langbeinite-type Cs2Ca2Be3F12: theory against experiment

Volume
- calculated, DFT (r2SCAN): 15.87 Å³/atom
- lab: 15.99 Å³/atom (diffraction)